Calculated properties

## trigonal Ca2SrO3 (P-3m1)
derived from r2SCAN and from AFQMC on cohesion (with the RPA's size correction) results
cohesive energy density (CED) by auxiliary-field QMC: 0.3616 eV/Å³

## monoclinic V2Mg2CuO8 (P2_1/c)
r2SCAN+rVV10 results
remark: the magnetic order is undecided
net magnetization: 0.08 Bohr magnetons per atom

## hexagonal Ti3CS (P6_3mc)
r2SCAN results
computed VBM–CBM gap: 0.00 eV

## trigonal PuAc2O6 (P-3m1)
r2SCAN results
remark: the magnetic order is undecided
net magnetization: 0.22 Bohr magnetons per atom

## Zr4MoZn3 (P4/mmm)
r2SCAN results
formation energy: -0.26 eV/atom

## rhombohedral CoZnF6 (R-3)
r2SCAN+U results
volume: 11.2 Å³ per atom

## orthorhombic iron(II) oxide (Immm)
r2SCAN+U results
volume: 10.2 Å³ per atom
experiment: FeO (R-3m): volume 10.07 Å³/atom (8 K, diffraction)

## orthorhombic sodium manganese dioxide
r2SCAN+U results
density: 4.23 g/cm3
energy relative to competing phases: -65 meV per atom
experiment: density 4.2 g/cm³ (β)

## CsAl3(Se2O5)3(SeO3)2 (P-62c)
r2SCAN+rVV10 results
net magnetization: 0.00 Bohr magnetons per atom

## monoclinic VB2O4 (C2/c)
r2SCAN+U results
formation energy: -2.55 eV/atom

## rhombohedral VY3O6 (R-3)
the RPA on the spins' coupling (on r2SCAN+U's orbitals) results
remark: too small to rank the orders
FM stabilisation energy in the random-phase approximation (RPA): 0.0 meV per magnetic atom

## rhombohedral CaGeTe2 (R-3m)
r2SCAN+rVV10 results
density: 5.19 g/cm3
energy relative to competing phases: 101 meV per atom
cohesion energy: 3.72 eV/atom